First-principles data

With PET-MAD-S 1.6 (machine-learned potential), we obtain for V8Cd in I4/mmm a V/N of 14.3 Å³/atom.
Calculations on B1 Cu2 In1 Se4 in Ama2 with PET-OMat-S (machine-learned potential) yield a V/N of 21.1 Å³/atom.
With r2SCAN+D3(BJ), we obtain for C$_{6}$H$_{2}$B$_{2}$Cl$_{2}$O$_{4}$ in P$\bar{1}$, #2 (under 2 GPa pressure) a V/N of 11.3 Å³/atom. Measurements on C6H2B2Cl2O4 (P-1) at ambient pressure find a volume of 13.04 Å³/atom (100 K, diffraction).
With GGA-PBEsol, we obtain for Ti3Cu2In3 in P-62m (+0.8% biaxial strain in the (0001) plane) a V/N of 17.0 Å³/atom.
With HSEsol, we obtain for NaZnAsO₄ in I4̄, No. 82 a V/N of 14.4 Å³/atom.
Calculations on MnO$_{6}$Pb$_{2}$W in P2$_{1}$/c, #14 with GGA-PBEsol (remark: not the ground state) yield a V/N of 12.9 Å³/atom.
Calculations on CoMn$_{2}$Sn in F$\bar{4}$3m, #216 with OFR2 yield a V/N of 13.9 Å³/atom.
With rigid-ion Morse (force field), we obtain for NiO in Fm-3m (-0.8% biaxial strain in the (001) plane) (remark: not the ground state) a V/N of 9.1 Å³/atom. As measured, unstrained NiO (Fm-3m) has a volume of 9.12 Å³/atom (diffraction).
With PET-OMAD-S+D3(BJ) (machine-learned potential), we obtain for Br$_{5}$Cs$_{2}$Li$_{2}$Na in P1, #1 (under uniaxial strain of -3% in the [100] direction) a V/N of 29.3 Å³/atom.
Calculations on In3AsS3 in Cm with GGA-PBEsol yield a V/N of 27.3 Å³/atom.
With PET-OMat-S (machine-learned potential), we obtain for CMoSc in P3m1, #156 a V/N of 14.7 Å³/atom.
With r²SCAN, we obtain for Cd$_{2}$GaInPt$_{4}$ in P4/mmm, #123 a V/N of 16.7 Å³/atom.
Calculations on AgCN in R3m, #160 ((11$\bar{2}$0) biaxial strain, ε = -0.5%) with r2SCAN+D3(BJ) (remark: doubtful: it relaxed to a cell whose proportions differ from the given one's by over 8%) yield a V/N of 16.8 Å³/atom.
With rev-vdW-DF2, we obtain for S$_{8}$TaV$_{2}$W in Pmm2, #25 (without spin polarization) a V/N of 17.9 Å³/atom.
With HSE, we obtain for Ag$_{3}$Au$_{3}$In$_{5}$Pd in P3m1, #156 a V/N of 21.9 Å³/atom.
Calculations on AgBeNaSe$_{4}$Si in I$\bar{4}$, #82 (I$\bar{4}$-type order, 100% pairs of dissimilar atoms) with PET-OMat-S (machine-learned potential) yield a V/N of 23.6 Å³/atom.
With MACE-MPA-0 (machine-learned potential), we obtain for Al$_{3}$BRh$_{6}$Y$_{2}$ in P$\bar{6}$m2, #187 a V/N of 16.3 Å³/atom.
With r²SCAN, we obtain for Al$_{2}$Be$_{8}$CoIr in P$\bar{4}$m2, #115 a V/N of 9.1 Å³/atom.
With r²SCAN, we obtain for Co$_{2}$La$_{6}$Pt in P$\bar{3}$1m, #162 a V/N of 33.2 Å³/atom.
With SevenNet-0+D3(BJ) (machine-learned potential), we obtain for C$_{18}$H$_{8}$S$_{4}$ in P2$_{1}$/c, #14 a V/N of 11.2 Å³/atom. Experiment gives it a volume of 12.03 Å³/atom (296 K, diffraction).
With GGA-PBEsol, we obtain for TiNiAl6 in C2 (-0.8% uniaxial strain along [100]) a V/N of 14.7 Å³/atom.
With MACE-MPA-0 (machine-learned potential), we obtain for CoNiPd in Imm2, #44 ((001) biaxial strain, ε = +0.8%) a V/N of 12.7 Å³/atom.
Calculations on C$_{17}$H$_{15}$NO$_{4}$ in P1, #1 (under 1.5 GPa pressure) with HSE06+D3 yield a V/N of 8.6 Å³/atom. As measured, C17H15NO4 (P1) at ambient pressure has a volume of 10.02 Å³/atom (293 K, diffraction).
With HSE, we obtain for sphalerite-type CdSe ((110) biaxial strain, ε = +1.6%) a V/N of 29.5 Å³/atom. When unstrained CdSe (P63mc) is measured, the volume is 28.05 Å³/atom (diffraction).